rhombohedral CsIrS2 in R3m was studied in optB88-vdW, where its electron effective mass m* equals 0.52 m_0.
orthorhombic PbMgS2 in Pmmn was studied in PBEsol, where its cell volume per atom equals 22.4 Å³ per atom.
Within rVV10, orthorhombic RbPaF6 in Cmme (at a pressure of 5 GPa) (remark: doubtful: two programs disagree under rVV10) is found to have an orientationally averaged effective hole mass (harmonic average) of 4.529 m_0.
Within PBEsol, monoclinic InSbS2 in P2/m is found to have a mean density of states in a window of roughly ±0.2 eV centred on EF of 0.150 states/eV per atom.
Within r2SCAN, rhombohedral V2AlC in R-3m is found to have an E_f of -0.52 eV atom⁻¹. Experimentally, V2AlC (P63/mmc) has a formation enthalpy of -188 kJ/mol (give or take 0.037, at 298 K, from a reaction's equilibrium temperature).
Within revTPSS, NbRu3O8 in C2/m (+2% biaxial strain in the (001) plane) is found to have a mean density of states in a window of roughly ±0.4 eV centred on EF of 0.676 states/eV per atom.
tetragonal BaCo2Sn2 in I4/mmm was studied in PET-OMat-S (machine-learned potential), where its cell volume per atom equals 23.4 Å³ per atom.
Within SevenNet-0 (machine-learned potential), orthorhombic BaEuAg2Cu2Ge4 in C222 is found to have an incompressibility of 64 GPa.
monoclinic V2Bi5O12 in C2/m (↑↓↑↓ spin stacking of (110) planes) was studied in PBEsol, where its largest atomic spin magnetic moment equals 0.490 Bohr magnetons and its energy relative to the solution obtained from ferromagnetic initial spins equals -11.32 meV per V atom.
tetragonal Mg2HfZrRh2Ga2 in P-4m2 (P-4m2-type order, 33% pairs of dissimilar atoms) was studied in WC (remark: doubtful: it includes the strain energy of another functional's geometry), where its ΔE relative to the P-4m2 ordered structure (100% unlike pairs) equals 30.91 meV/atom.
rhombohedral CaBi2GeO6 in R3 (keeping the CaBi2NbO6 lattice) was studied in r2SCAN, where its median ħω of optical transitions equals 6.211 eV.
monoclinic Si in C2/m was studied in CHGNet 0.3.0 (machine-learned potential) (remark: without LO-TO splitting), where its ω_max(Γ) equals 422 cm^-1. Experimentally, Si (diamond cubic, Fd-3m) has a highest zone-centre phonon of 520 cm⁻¹ (single crystal, micro-Raman).
Within PBEsol, hexagonal Hf6NiBi2 in P-62m is found to have a cell volume per atom of 20.8 Å³ per atom.
Within PET-OMat-S (machine-learned potential), rhombohedral Ba4Pd4Li3CuZn4 in R3m is found to have a C44 of 8.22 GPa, a Poisson's ratio from the Hill-averaged bulk and shear moduli of 0.338, a longitudinal sound velocity vl (polycrystalline) of 3.110 km s⁻¹, a transverse wave speed cT in a polycrystalline solid of 1.538 km s⁻¹ and a Debye temperature derived from elastic moduli of 176.3 K.
Within r2SCAN, orthorhombic IrTl2BiO8 in Cmmm is found to have a mean density of states in a window of roughly ±0.4 eV centred on EF of 0.138 states/eV per atom, a spin polarisation of the electronic states near the Fermi level of 31.84 % and a largest atomic spin magnetic moment of 1.097 Bohr magnetons.
cubic BiTe in Fm-3m (+1.5% (001) biaxial strain) was studied in HSE06, where its theoretical energy gap equals 0.00 eV.